compound; space group; theory; formation energy from the elements [eV atom⁻¹]; observed
La3RuAg; Pnma; r2SCAN+rVV10; -0.28; -
olivine LiInGeO4; -; r2SCAN; -1.98; -
CaBeGe; P-6m2; r2SCAN; -0.48; -
Sc3SiSe2; Immm; r2SCAN; -1.54; -
Y3AlO6; Cmc2_1; r2SCAN; -3.75; -
K2Pb2Ge2O7; P-3; r2SCAN+rVV10; -1.80; -
γ-dimagnesium silicate; -; HSE06; -2.87; formation enthalpy -2130 kJ/mol (298.15 K)
Zr2GaC MAX phase; -; r2SCAN; -0.83; -
LaIrIn2; Cmcm; PBEsol; -0.58; -
HgInPSe; R3m; r2SCAN; -0.33; -
HgSnS3; C222_1; r2SCAN; -0.33; -
ScTiB4; P6/mmm; r2SCAN+rVV10; -1.02; -